Simulation summary

rock-salt YbO by r2SCAN → modulus of rigidity (G) 95.5 GPa, Young's modulus E 231 GPa, ν 0.21, density ρ 11.6 g/cm³, bulk modulus of elasticity 132 GPa, Ranganathan–Ostoja-Starzewski anisotropy index 0.20; vs measured: bulk modulus = 130 GPa (give or take 10, by x-ray diffraction under pressure)
BaCoSn [P4/nmm] by r²SCAN+rVV10 → modulus of rigidity (G) 20.7 GPa, Young's modulus E 52.3 GPa, ν 0.26, density ρ 6.22 g/cm³, bulk modulus of elasticity 35.9 GPa, Ranganathan–Ostoja-Starzewski anisotropy index 1.4